rhombohedral Ga5N2As3 [R3m, no. 160] by SevenNet-0 (machine-learned potential) (remark: without LO-TO splitting) => maximum zone-center phonon frequency (no LO-TO splitting) 490 1/cm
NaK2P [Fm-3m] by LDA => average volume per atom 27 Å³ per atom
In2Au3As5 [R3m] by MACE-MPA-0 (machine-learned potential) => ΔHf 0.1 eV atom⁻¹
orthorhombic IrBiS [Pca2_1, no. 29] by HSE => theoretical direct band gap 1.700 eV
monoclinic BaAg2TiF8 [P2/m, no. 10] by GGA-PBEsol => theoretical direct band gap 1.962 eV
rhombohedral scandium(III) sulfide (Sc2S3) [R-3, no. 148] by GGA-PBEsol => softest optical mode frequency at q = 0 (negative if unstable) 124.0 1/cm, κl,avg (300 K) 5.275 W/(m K), κL perpendicular to c at 300 K 5.856 W/(m K), lattice thermal conductivity κL along c at 300 K 4.114 W/(m K), directionally averaged lattice thermal conductivity at 300 K without isotope scattering 5.288 W/(m K)
Ca3GaO [Pm-3m] by HSE12s => average volume per atom 22 Å³ per atom
tetragonal Rb5AgSOTe [P4mm, no. 99] by r²SCAN => average volume per atom 40 Å³ per atom
BeZn3SeTe3 [Amm2] by r²SCAN => average volume per atom 26 Å³ per atom
triclinic InBiTa2O8 [P-1, no. 2], (001) biaxial strain, ε = +1.6% by HSE => softest optical mode frequency at q = 0 (negative if unstable) 44.89 1/cm
monoclinic vanadium(II) chloride (VCl2) [C2/m, no. 12], [010]–[001] shear strain: +4.5% by HSE06+D3(BJ) => ω_max(Γ) of the simulation cell 324.4 1/cm, maximum local spin moment 2.596 μB, strain energy 1.275 meV atom⁻¹, shear stress 0.437 GPa
orthorhombic Zr3Co [Cmcm, no. 63], [010]–[001] shear strain: +2.25% by HSE03 => N(E) within ~0.2 eV of EF 1.037 states/eV per atom, strain energy 1.529 meV atom⁻¹, shear stress 1.121 GPa
trigonal ordered Mg0.75Zn0.25O [P3m1, no. 156], uniaxial [0001] strain of +2%, laterally clamped by PBEsol0 => theoretical E_gap 4.4 eV
orthorhombic CsMgAgS2 [Cmme, no. 67], (010) biaxial strain, ε = -1.5% by PET-OMAD-S+D3(BJ) (machine-learned potential) => strain energy 1.949 meV atom⁻¹, direction-averaged in-plane stress σip (positive for tension) -0.872 GPa
tetragonal K2NaSbO4 [I-4, no. 82] by r2SCAN+D3(BJ) => ΔHf -1.8 eV atom⁻¹
orthorhombic RbO2Cl [Cmcm, no. 63], in the unit cell of KO2Cl by HSE => theoretical E_gap 4.0 eV
monoclinic InBiS [P2_1/m, no. 11] by GGA-PBEsol => average volume per atom 29 Å³ per atom
RbAu2PTe4 [I222] by HISS+SOC => softest optical mode frequency at q = 0 (negative if unstable) 11.63 1/cm
Sr3BrCl5 [Amm2] by r²SCAN => ΔHf -2.8 eV atom⁻¹
LiNbO3-type magnesium titanate [R3c, no. 161] by r²SCAN (remark: without LO-TO splitting) => maximum zone-center phonon frequency (no LO-TO splitting) 797 1/cm; vs experimental value: MgTiO3 (R-3): highest zone-centre phonon 714 cm⁻¹ (powder, 293 K, Raman spectroscopy)
monoclinic ordered K0.4Li0.6I [C2/m, no. 12] by r2SCAN+D3(BJ) => ΔHf -1.7 eV atom⁻¹
monoclinic TaPTe [C2/m, no. 12] by TPSS => N(E) within ~0.4 eV of EF 0.434 states/eV per atom
orthorhombic K2Al2Po3Te [Fmm2, no. 42] by GGA-PBEsol => average volume per atom 33 Å³ per atom
cubic VNb [Fd-3m, no. 227] by GGA-PBEsol => softest optical mode frequency at q = 0 (negative if unstable) 185.8 1/cm
trigonal K3HCl2 [P-3m1, no. 164], +1.5% uniaxial deformation along [11-20] by r²SCAN => average volume per atom 29 Å³ per atom
monoclinic Ru5Ge [P2/m, no. 10], uniaxial [010] strain of +2%, laterally clamped by LDA => N(E) within ~0.2 eV of EF 1.099 states/eV per atom
Mn2CoPt9 [P-3m1] by GGA-PBEsol (remark: not the ground state) => mass density 18.50 g/cm3, mean NN distance 2.720 Å, a-axis length 5.457 Å, lattice constant c 6.697 Å, ⟨dNN⟩ (Co site, 12-fold coordination) 2.724 Å
Nb4GePN2 [P-6m2] by r2SCAN+rVV10 => average volume per atom 14 Å³ per atom
trigonal Hf3NbC2Si2 [P3m1, no. 156] by GGA-PBEsol => incompressibility 185 GPa
wolframite-type gallium tantalate by LDA => ΔHf -2.8 eV atom⁻¹
PdPtSi [F-43m] by LDA (remark: without LO-TO splitting) => maximum zone-center phonon frequency (no LO-TO splitting) 339 1/cm
cubic RbKO [F-43m, no. 216] by LDA => νH 0.348, isotropic aggregate VP 3.786 km s⁻¹, isotropic aggregate VS 1.828 km s⁻¹, Debye temperature derived from elastic moduli 219.7 K